First-principles data

Within r2SCAN+U+rVV10, monoclinic Ni2LiBr6 (space group C2/m, no. 12) is found to have a volume of 23.4 A^3/atom. Within r²SCAN, orthorhombic HfSc3 (space group Imm2, no. 44) is found to have a volume of 23.9 A^3/atom. Within r²SCAN, Ni9ZnAs2 (space group I4/mmm) is found to have a volume of 11.2 A^3/atom. Within r²SCAN, orthorhombic Al3Ir (space group Cmcm, no. 63) is found to have a volume of 14.9 A^3/atom. triclinic C13H14AgClN2O4S2 (space group P-1, no. 2) was studied in r2SCAN+rVV10, where its volume equals 10.4 A^3/atom. hexagonal Ti2Hf3Ge3 (space group P6_3/mcm, no. 193) was studied in r²SCAN, where its volume equals 17.6 A^3/atom. Within r²SCAN, tetragonal GaRhNiTi (space group I-4m2, no. 119) is found to have a volume of 13.3 A^3/atom. VFe (space group Pm-3m) was studied in r²SCAN, where its volume equals 12.6 A^3/atom. Experiment gives it a volume of 12.32 Å³/atom (diffraction).